{"compound": "tetragonal ordered Sr0.5Ca0.5S", "space_group": "#123", "system": "+1.5% biaxial strain in the (001) plane", "method": "hybrid DFT (HSE06)", "calculated minimum direct band gap [eV]": 3.436}
{"compound": "C49 HfSi2", "space_group": "Cmcm", "system": "at 4 GPa", "method": "DFT-PBEsol", "density of states within about 0.2 eV of the Fermi energy [states/eV per atom]": 0.213}
{"compound": "hexagonal Nb4B2SnSe", "space_group": "#187", "method": "PBEsol+DMFT", "calculated electronic band gap [eV]": 0.00}
{"compound": "Hf3SiO8", "space_group": "Immm", "method": "optB88-vdW", "calculated electronic band gap [eV]": 2.78}
{"compound": "rhombohedral antimony", "space_group": "#166", "system": "+1% biaxial strain in the (11-20) plane", "method": "vdW-DF3-opt2", "cell volume per atom [Å^3/atom]": 31.6, "expt.": "unstrained Sb (R-3m): volume 30.21 Å³/atom (299 K, diffraction)"}
{"compound": "orthorhombic ZnHg3SSe2Te", "space_group": "#25", "method": "DFT-PBEsol", "bulk modulus B [GPa]": 52}
{"compound": "tetragonal LiSrP", "space_group": "#129", "method": "DFT (r2SCAN)", "calculated electronic band gap [eV]": 1.22}
{"compound": "tetragonal LaAgAlSi2", "space_group": "#107", "method": "rVV10", "cell volume per atom [Å^3/atom]": 20.6}
{"compound": "orthorhombic Ti2PdSi2", "space_group": "#71", "method": "DFT-PBEsol", "remark": "without LO-TO splitting", "highest optical phonon frequency at Γ [1/cm]": 508}
{"compound": "monoclinic SnSTe", "space_group": "#12", "method": "DFT (LDA)", "density of states within about 0.2 eV of the Fermi energy [states/eV per atom]": 0.271}
{"compound": "LiTaO3", "space_group": "P-1", "method": "hybrid DFT (HSE06)", "calculated electronic band gap [eV]": 5.91, "expt.": "LiTaO3 (R3c): band gap 4.8 eV"}
{"compound": "Hf5NbPd2", "space_group": "I4/mmm", "method": "SCAN+rVV10", "calculated electronic band gap [eV]": 0.00}
{"compound": "Rb3AlGa2Bi3H3", "space_group": "R3", "method": "DFT (LDA)", "remark": "doubtful: the gap is so narrow that the bands may be inverted", "m_h* (harmonic average over directions) [m0]": 0.045}
{"compound": "cubic CuIn2", "space_group": "#225", "method": "DFT (r2SCAN)", "bulk modulus B [GPa]": 67}
{"compound": "monoclinic InAl7N5AsP2", "space_group": "#6", "system": "-1% uniaxial strain along [010]", "method": "DFT-PBEsol", "cell volume per atom [Å^3/atom]": 14.4}
{"compound": "GaAl2P2As", "space_group": "I-4m2", "method": "DFT-PBEsol", "static dielectric constant ε_0": 11.7}
{"compound": "orthorhombic SrCaMgP2", "space_group": "#36", "method": "DFT (r2SCAN)", "enthalpy of formation [eV per atom]": -1.27}
{"compound": "monoclinic Ba2YZrO6", "space_group": "#12", "system": "-2.4% biaxial strain in the (001) plane", "method": "DFT-PBEsol", "cell volume per atom [Å^3/atom]": 15.1}
{"compound": "zinc-blende CdS", "space_group": "F-43m", "system": "+2.4% uniaxial strain along [111]", "method": "DFT (r2SCAN)", "⟨ε_∞⟩": 5.517, "long-wavelength refractive index n_∞ averaged over polarisation directions": 2.349, "expt.": "unstrained CdS (hawleyite, F-43m): refractive index 2.5 (at 589 nm); unstrained CdS (zincblende, F-43m): electronic permittivity 5.27"}
{"compound": "wurtzite Si0.5Ge0.5", "system": "+3.6% shear strain between [11-20] and [0001]", "method": "hybrid DFT (HSE06)", "avg. NN distance r_NN [Å]": 2.390, "smallest first-neighbour distance of silicon [Å]": 2.390, "d_max from Si to its first coordination shell [Å]": 2.416}
{"compound": "Tl5Br3I2", "space_group": "C2/m", "method": "DFT (r2SCAN)", "⟨ε_∞⟩": 4.767, "long-wavelength refractive index n_∞ averaged over polarisation directions": 2.183}
{"compound": "TaW3Mo2", "space_group": "Cmm2", "method": "PET-MAD-S 1.6 (machine-learned potential)", "cell volume per atom [Å^3/atom]": 16.2}
{"compound": "hexagonal Zr4RuAlN2", "space_group": "#187", "method": "DFT (r2SCAN)", "room-temperature resistivity [μΩ cm]": 56.1}
{"compound": "trigonal Ag2InScO4", "space_group": "#164", "method": "hybrid DFT (HSE06)", "calculated minimum direct band gap [eV]": 3.110}